First-principles data

U2Pd2Sn (space group P4/mbm); MS-PBEl; theoretical band gap 0.00 eV; vs experiment: band gap = 0 eV (a metal, no gap)
HMnOF (space group Cmc21, orthorhombic); evGW@r²SCAN; theoretical band gap 6.05 eV
Sr2RhCdN (space group P4/mmm); PBEsol+SOC; theoretical band gap 0.00 eV
CaH2Se2 (space group P-3m1, trigonal); HISS; theoretical band gap 4.38 eV
C18H12AuS12 (space group P-1, triclinic); r²SCAN+SOC; theoretical band gap 0.00 eV
SiGe3 (space group P-4m2); HSE06; theoretical band gap 0.98 eV
Ni3PdTi2HfSb4 (space group Pm, monoclinic); HSE06; theoretical band gap 0.00 eV
VI3 (space group C2/m, monoclinic); rVV10; theoretical band gap 0.00 eV; vs experiment: VI3 (phase not stated): band gap = 0.6 eV (bulk)